First-principles data

compound; symmetry; case; method; remark; result; experimental value
PbO (plumbous oxide); -; freestanding sheet; PBE; -; electron affinity 1.86 eV; -
CNZr2; P4/mmm; [100] axis strained uniaxially by +2.25%; vdW-DF-cx; -; "density of states at the Fermi level 0.247 states/eV per atom; mean Fermi velocity 7.932 10⁵ m/s; energy relative to the unstrained cell 7.965 meV/atom; uniaxial stress, positive in tension 9.013 GPa"; -
N3NbTa2; P-6; -; PET-MAD-S 1.6 (machine-learned potential); -; lowest optical phonon at the zone centre (negative if imaginary) 164.2 cm⁻¹; -
Ca2GePd2; Fdd2; (100) biaxial strain, ε = +0.5%; PBE; -; density of states within about 0.2 eV of the Fermi level 0.331 states/eV per atom; -
CGe2Si; P3m1; -; rev-vdW-DF2; -; calculated band gap 0.00 eV; -
Mo2SeTe3; P3m1; -; PET-MAD-S 1.6 (machine-learned potential); doubtful: it includes the strain energy of another functional's geometry; formation energy -0.39 eV per atom; -
Cu8NiPt3; Pmmm; [100] axis strained uniaxially by +1.5%; PBEsol; -; volume 12.4 Å³ per atom; -
CaCdPd5Zn5; P3m1; -; PBEsol; -; "density 8.251 g/cm³; mean distance to the nearest neighbour 2.634 Å; lattice constant a 5.226 Å; lattice constant c 8.606 Å; mean distance from the Pd site to its first shell of neighbours 2.637 Å"; -
N5Nb2Ta2Zr; I4/mmm; -; PBEsol; -; volume 10.8 Å³ per atom; -
NbWS4; P-6m2; -; GFN1-xTB (tight binding); -; volume 16.8 Å³ per atom; -
C2HfTa; R-3m; -; revPBE; -; volume 11.9 Å³ per atom; -
Al2GaN3; P3m1; (0001) biaxial strain, ε = +3%; GW (G₀W₀@LDA); -; calculated smallest direct gap 3.838 eV; Al2GaN3 (alloy, P63mc): band gap = 4.87 eV (film, optical transmittance and reflectance)